DFT results

crystal	symmetry	theory	volume [Å³ per atom]	expt.
Co3In4	R-3m, No. 166	r2SCAN meta-GGA	17.1	-
UPd2Ga	Pnma, No. 62	r2SCAN meta-GGA	18.8	-
K2AgBaBr5	Cmc21, No. 36	r²SCAN+rVV10	33.4	-
Ba2Rh2Ga3	C2/m, No. 12	r2SCAN meta-GGA	23.0	-
Cs2MgSiS4	Fddd, No. 70	r²SCAN+rVV10	30.6	-
C6H11NO3	P21	r²SCAN+rVV10	7.7	volume = 8.02 Å³/atom (120 K, diffraction)
Co5NiAl6	Cmmm, No. 65	r2SCAN meta-GGA	11.5	-
MgAg9Zn2	P4/mmm, No. 123	r2SCAN meta-GGA	16.8	-
RbPH2Cl8	P-1, No. 2	r²SCAN+rVV10	22.7	-
YPd3Ga4	P4/mmm	r2SCAN meta-GGA	18.1	-
LiCaBr3	P21/m	r²SCAN+rVV10	28.9	-
Li4SnSb2	R-3m, No. 166	r2SCAN meta-GGA	22.1	-